DFT-HSE06 gives Au<sub>2</sub>Cs<sub>2</sub>SeS<sub>5</sub> (C2, monoclinic) a computed min. direct gap of 2.926 eV. DFT (LDA) gives Mg<sub>3</sub>Cd<sub>3</sub>S<sub>2</sub>Se<sub>4</sub> (P3m1, trigonal) (-2% uniaxial strain along [11-20]) a computed min. direct gap of 1.131 eV. DFT-HSE06 gives Cu<sub>2</sub>ZnSiS<sub>4</sub> (copper zinc silicon sulfide) (Pc, monoclinic) (-0.5% uniaxial strain along [100]) a computed min. direct gap of 3.132 eV. In the lab, unstrained Cu2ZnSiS4 (wurtz-stannite, Pmn21) shows a smallest direct gap of 3.32 eV (300 K). DFT-HSE06 predicts that ZnCd<sub>2</sub>Se<sub>3</sub> (P3m1, trigonal) has a computed min. direct gap of 1.657 eV. As measured, ZnCd2Se3 (alloy, P63mc) has a band gap of 1.99 eV (295 K, photoluminescence). DFT-r2SCAN predicts that Zn<sub>3</sub>Be<sub>2</sub>S<sub>3</sub>Te<sub>2</sub> (R3m, rhombohedral) (+3.6% shear strain between [0001] and [1-100]) has a computed min. direct gap of 1.104 eV. GW (G0W0@r2SCAN) gives ZrHfSi<sub>4</sub>C<sub>6</sub> (Cm, monoclinic) a computed min. direct gap of 0.979 eV. DFT-r2SCAN gives ZnCd<sub>5</sub>STe<sub>5</sub> (P3m1, trigonal) a computed min. direct gap of 0.767 eV. DFT-PBEsol predicts that C6H15N3O7 (P21) has a computed min. direct gap of 3.749 eV. DD-PBE0 gives Ca3In2O6 (I4/mmm) a computed min. direct gap of 3.970 eV. DFT-HSE06 gives AlB3As4 (R3m) (+3% uniaxial strain along [1-100]) a computed min. direct gap of 1.331 eV, a strain energy per atom of 9.762 meV/atom and an applied uniaxial stress (σ > 0 for tension) of 6.566 GPa. r2SCAN+rVV10 gives Be<sub>2</sub>Pb<sub>3</sub>S<sub>5</sub> (R3m, rhombohedral) a computed min. direct gap of 1.497 eV. DFT-HSE06 gives ZrIn<sub>2</sub>Cl<sub>6</sub> (P-31m, trigonal) (at 4.5 GPa) a computed min. direct gap of 2.040 eV.